formula, symmetry, system, observed, theory, result
CuRhS2, P3m1, -, -, HSE06 hybrid DFT, "calculated smallest direct band-gap energy E_g,dir 1.71 eV"
B-tantalum pentoxide, -, -, "Ta2O5 (Amm2): band gap = 4.0 eV (powder, diffuse reflectance)", HSE06 hybrid DFT, "calculated smallest direct band-gap energy E_g,dir 4.99 eV"
GaTiSbO6, P42nm, -, -, r2SCANh, "calculated smallest direct band-gap energy E_g,dir 3.12 eV; calculated band gap with SOC 3.12 eV; theoretical density 5.87 g/cm^3; signed distance to the hull of all other phases (positive above) 12 meV per atom"
YNiCoO4, P21/m, -, -, r2SCAN+U, ΔE_f -2.17 eV atom⁻¹
CsRbK4P2, R-3m, (0001) surface, -, r2SCAN meta-GGA, VBM depth below vacuum 1.66 eV
PtSnSe4, P2/m, nonmagnetic calculation, -, r2SCAN+rVV10, ΔE_f -0.46 eV atom⁻¹
Co2ZnSi, Fm-3m, (110) surface, -, r2SCAN meta-GGA, work function φ 4.96 eV
CsPbBi, Pnma, -, -, r2SCAN meta-GGA, total magnetic moment per atom 0.00 μB/atom
Bi2Co2O5, I-4, -, -, r2SCAN+U+rVV10, atomic volume 15.2 Å³/atom
Mn5SiO12, Cmmm, (010) surface, -, r2SCAN+U, work function φ 7.56 eV
Y7NiB13, P-6, -, -, r2SCAN meta-GGA, bulk elastic modulus 155 GPa
Ba3Mg2In3, Cmcm, (130) surface, -, r2SCAN meta-GGA, surface energy 0.53 J m⁻²
Li3AlS2, P3m1, -, -, r2SCAN meta-GGA, theoretical density 1.68 g/cm^3; energy of cohesion 3.37 eV atom⁻¹
Ti5Mn3Co2, R-3m, -, -, r2SCAN meta-GGA, bulk elastic modulus 197 GPa
RuIrO5, C2221, -, -, r2SCAN+U+rVV10, atomic volume 10.5 Å³/atom
V2Fe4BeSi, P4/mmm, -, -, r2SCAN meta-GGA, bulk elastic modulus 266 GPa
ZrMnFe, P-4m2, -, -, r2SCAN meta-GGA, calculated bandgap 0.00 eV
CuFe2HfC2O4F12, C2/c, -, -, r2SCAN+rVV10, ΔE_f -2.46 eV atom⁻¹
AgGeF3, P3, -, -, r2SCAN+rVV10, total magnetic moment per atom 0.00 μB/atom
YNiNbO5, P-1, -, -, r2SCAN+U, ΔE_f -2.92 eV atom⁻¹
MnFe2CoBe8, P-4m2, -, -, r2SCAN meta-GGA, atomic volume 8.7 Å³/atom
Ba2Al2Se5, P21/c, -, -, r2SCAN meta-GGA, atomic volume 29.9 Å³/atom
HfZr3W2Re6, P3m1, -, -, r2SCAN meta-GGA, bulk elastic modulus 256 GPa
CaSn2, R-3m, -, -, "r2SCAN+rVV10, harmonic", "r2SCAN frequency of the lowest optical mode at Γ (negative values denote imaginary frequencies) 133 cm^-1; max. phonon frequency at q = 0 (r2SCAN, without NAC) 192 cm^-1; softest cell-doubling zone-boundary phonon in r2SCAN (imaginary frequencies given as negative) 42 cm^-1; max. imag. phonon freq. (r2SCAN, listed as negative, 0 if none) 0 cm^-1; highest frequency in the r²SCAN phonon dispersion 212 cm^-1; first moment of the normalized r2SCAN phonon density of states 124 cm^-1"
Ba3Lu2Bi2O11, R-3m, -, -, r2SCANh, "calculated smallest direct band-gap energy E_g,dir 2.38 eV; theoretical density 6.64 g/cm^3; signed distance to the hull of all other phases (positive above) 323 meV per atom"
CdGaAlSnP4, I-4, "light: lamp, lifetime: 1, gap: HSE06, bands: semilocal", -, "HSE06, with r2SCAN's spin-orbit correction", calculated absorber band gap in the cell 1.81 eV
Ti4Ru3Cu3, P2/m, -, -, r2SCAN meta-GGA, total magnetic moment per atom 0.00 μB/atom
SrOs2As2, I4/mmm, -, -, r2SCAN meta-GGA, G 34 GPa; modulus of elasticity in tension 91 GPa
Zn4TiO5, Cmc21, -, -, r2SCAN+U, calculated bandgap 0.00 eV
WCuSi, Cmcm, -, -, r2SCAN meta-GGA, atomic volume 12.6 Å³/atom
BC3N, P3m1, (0001) surface, -, r2SCAN meta-GGA, surface energy 0.05 J m⁻²
CaAl2Se4, R-3m, -, -, r2SCAN meta-GGA, theoretical density 3.68 g/cm^3; signed distance to the hull of all other phases (positive above) 94 meV per atom; energy of cohesion 4.08 eV atom⁻¹